Simulation summary

With rev-vdW-DF2, we obtain for AcBiTe (space group P4/nmm) a volume of 35 Å³/atom.
With r²SCAN+rVV10, we obtain for cubic InRhLa2 (space group Fm-3m) a volume of 27 Å³/atom.
With DFT (r2SCAN), we obtain for tetragonal Ru2ZrSi2 (space group I4/mmm) a volume of 16 Å³/atom.
Calculations on Sr2(CO3)(SeO3) (space group Pm) with DFT-PBEsol yield a volume of 14 Å³/atom.
With r²SCAN+rVV10, we obtain for cubic ScAgRb2F6 (space group Fm-3m) a volume of 17 Å³/atom.
Calculations on Lu2NH2 (space group P-3m1) with DFT (r2SCAN) yield a volume of 11 Å³/atom.
Calculations on AuAsTe (space group Pca21) with r²SCAN+D4 yield a volume of 26 Å³/atom.
Calculations on tetragonal PtTa (space group P4/mmm) with DFT-PBEsol yield a volume of 16 Å³/atom.
Calculations on tetragonal Hg4K (space group I4/mmm) with DFT-PBE yield a volume of 33 Å³/atom.
Calculations on trigonal ZrHfSiCl2 (space group P3m1) with r²SCAN+rVV10 yield a volume of 22 Å³/atom.
Calculations on ZnTe with DFT (r2SCAN) yield a volume of 29 Å³/atom. As measured, it has a volume of 28.22 Å³/atom (diffraction).
Calculations on cubic RhBiTe (space group P2_13) with DFT (r2SCAN) yield a volume of 24 Å³/atom.
With DFT (r2SCAN), we obtain for tetragonal TaLiOF4 (space group P4/n) a volume of 13 Å³/atom.
With DFT (r2SCAN), we obtain for ThTi2O6 (space group C2/c) a volume of 12 Å³/atom. As measured, ThTi2O6 (C2/c) has a volume of 12.07 Å³/atom (diffraction).
With DFT (r2SCAN), we obtain for hexagonal BeTiB (space group P6_3/mmc) a volume of 10 Å³/atom.
Calculations on hexagonal ZnLiSi (space group P-6m2) with DFT (r2SCAN) yield a volume of 15 Å³/atom.
With DFT (r2SCAN), we obtain for cubic BeNiSi (space group F-43m) a volume of 12 Å³/atom.
Calculations on tetragonal TaGe2 (space group I4/mmm) with r²SCAN+rVV10 yield a volume of 16 Å³/atom. In experiments on TaGe2 (P6222), the volume is 15.79 Å³/atom (diffraction).
Calculations on Ba11Sb3Te5F21 (space group P3m1) with HSE06+D3 yield a volume of 22 Å³/atom.
With DFT (r2SCAN), we obtain for CsGaSI2 (space group P-1) a volume of 43 Å³/atom.
With r²SCANh, we obtain for cubic Ca3AsCl3 (space group Pm-3m) a volume of 27 Å³/atom.
Calculations on monoclinic HgP4 (space group P2/m) with r²SCAN+rVV10 yield a volume of 23 Å³/atom.
With DFT (r2SCAN), we obtain for monoclinic Hf2BiKO6 (space group Cm) a volume of 14 Å³/atom.
Calculations on rock-salt GaTe (space group Fm-3m) with DFT (r2SCAN) yield a volume of 25 Å³/atom. Experiment gives GaTe (C2/m) a volume of 29.94 Å³/atom (diffraction).